First-principles data

| Crystal | Symmetry | System | Method | Vacuum work function [eV] | measured |
|---|---|---|---|---|---|
| Bi3 Sr1 | - | (111) thin film, approx. thickness 12 Å, Sn instead of the outermost Bi | GGA-PBEsol | 3.41 | - |
| PdNiSi2 | P21 | (001) surface, 13.9 Å film | GGA-PBE | 4.70 | - |
| C1 Hf2 N1 | R3̄m | (101̄0) facet, 5.5 Å thick | GGA-PBEsol | 4.20 | - |
| beta-MoTe₂ | - | two-dimensional crystal, N = 2 layers | r2SCAN+D3(BJ) | 4.68 | MoTe2 (1T' (monoclinic), P21/m): work function 4.5 eV (film, UPS) |